Computed values

Q: What does PBE give for cubic spinel cadmium indate?
A: The length of lattice vector a is 9.332 Å, the D_calc is 6.638 g/cm³, the avg. NN distance rNN is 2.219 Å, the smallest first-neighbour distance of oxygen is 2.217 Å and the longest O–neighbour distance in the first coordination sphere is 2.234 Å.
Experiment gives it a = 9.166 Å (spinel, powder) and a density of 6.92 g/cm³ (spinel, powder).

Task: estimate the PBE result for Mn3Co3Ga2 [R-3m, no. 166] ((0001) in-plane biaxial strain of -1.2%) (remark: doubtful).
Answer: length of lattice vector a 4.031 Å, cell parameter along the c axis 20.47 Å, D_calc 8.320 g/cm³, avg. NN distance rNN 2.459 Å, smallest first-neighbour distance of cobalt 2.442 Å and longest Co–neighbour distance in the first coordination sphere 2.542 Å

Q: What does PBEsol give for ZrPtSi [Pnma, no. 62] ((001) in-plane biaxial strain of +2.25%)?
A: The length of lattice vector a is 6.732 Å, the b lattice parameter is 3.974 Å, the cell parameter along the c axis is 7.424 Å, the D_calc is 10.51 g/cm³, the avg. NN distance rNN is 2.577 Å and the smallest first-neighbour distance of silicon is 2.484 Å.
In experiments on ZrPtSi (Pnma), a = 6.597, b = 3.902, c = 7.54 Å (295 K, diffraction, on the paper's own axes).

Q: What does PBEsol give for CsCu2Br3 [Cmcm] (at 1 GPa)?
A: The length of lattice vector a is 9.465 Å, the b lattice parameter is 11.93 Å, the cell parameter along the c axis is 5.557 Å, the D_calc is 5.290 g/cm³, the avg. NN distance rNN is 2.615 Å and the smallest first-neighbour distance of copper is 2.424 Å.
When CsCu2Br3 (Cmcm) is measured, a = 9.871, b = 12.348, c = 5.813 Å (diffraction, on the paper's own axes).